At the PBE level, a neutral Cr vacancy (6-fold site) in a sheet of Cr3AlO4Cl4 (24-atom cell) (remark: doubtful) shows an ionization energy of 6.30 eV. At the HSE06 level, bismuth at the selenium position in a sheet of WSSe (14.3% Bi doping) (remark: doubtful) shows an ionization energy of 5.01 eV. According to LDA, a sheet of α-SnO in P4/nmm (1 layer) has an ionization energy of 5.77 eV. In the lab, SnO (P4/nmm) shows an ionisation energy of 4.65 eV (film, p-type, measured in air, photoelectron spectroscopy in air). At the PBEsol level, ordered PbS0.8Se0.2(11-20) surface in R-3m (film thickness 4.2 Å) shows an ionization energy of 4.83 eV. According to PBE, the (10-10) surface of ZrSiC2 in P63mc (5.9 Å film) has an ionization energy of 4.44 eV. According to PBEsol, chalcopyrite copper indium disulfide(110) surface (film thickness 3.9 Å) has an ionization energy of 5.42 eV. Measurements on CuInS2 (I-42d) find an ionisation energy of 5.05 eV. According to PBEsol, antifluorite lithium sulphide(111) surface (film thickness 9.9 Å) has an ionization energy of 4.62 eV. According to PBE, a sheet of SnPtS2Se2 in C2/m (2 layers) has an ionization energy of 5.34 eV. According to WC, the (11-20) surface of GaAlPSb in R3m (8.3 Å film) has an ionization energy of 5.05 eV. At the LDA level, ilmenite magnesium metastannate(0001) surface (film thickness 9.4 Å) shows an ionization energy of 6.17 eV. According to PBE+D3(BJ), the (010) surface of CdSb (cadmium monoantimonide) in Pbca (film thickness 12.2 Å) has an ionization energy of 4.32 eV. At the LDA level, a sheet of Hf2ZrSe6 in C2/m (1 layer) shows an ionization energy of 5.73 eV. At the PBE level, tetragonal strontium titanium oxide(100) surface in I4/mcm (film thickness 8.2 Å) shows an ionization energy of 6.13 eV. Measurements on SrTiO3 (cubic perovskite, Pm-3m) find an ionisation energy of 7.5 eV ((001) face, photoelectron spectroscopy). At the PBE level, the (11-20) surface of LaLuO3 (lanthanum lutetium oxide) in P3m1 (film thickness 7.5 Å) shows an ionization energy of 4.17 eV. At the HSEsol level, a free-standing 2D crystal of Sb2OTe2 in C2/m (1 monolayer) shows an ionization energy of 5.06 eV. According to r2SCAN+rVV10, the (100) surface of ZrTiO4 in Pmma (5.8 Å film) has an ionization energy of 6.70 eV. According to optB86b-vdW, BC8 germanium(110) surface (9.8-Å-thick slab passivated with hydrogen) has an ionization energy of 4.39 eV. At the HSE06@PBE level, KMgSb(100) surface in P4/nmm (film thickness 4.8 Å) shows an ionization energy of 3.46 eV. At the AM05 level, the (100) surface of HfZrO4 in Cmmm (10.2 Å film) shows an ionization energy of 6.76 eV. At the r2SCAN level, Y3In2N5(11-20) surface in R-3m (film thickness 3.4 Å) shows an ionization energy of 3.62 eV. At the r2SCAN+D3(BJ)-ATM level, a free-standing 2D crystal of hexagonal gallium monosulfide (number of layers: 4) shows an ionization energy of 5.96 eV. When GaS (P63/mmc) is measured, the ionisation energy is 6.5 eV (ultraviolet photoemission in ultrahigh vacuum). At the PBE level, ordered LiTa0.5Nb0.5O3(11-20) surface in R-3 (film thickness 7.7 Å) shows an ionization energy of 7.01 eV. At the PBE0@PBE level, the (0001) surface of alpha-Al2O3 in R-3c (6.6 Å film) shows an ionization energy of 8.56 eV. According to r2SCAN, the (001) surface of sanmartinite (zinc tungsten oxide) (film thickness 10.0 Å) has an ionization energy of 8.10 eV.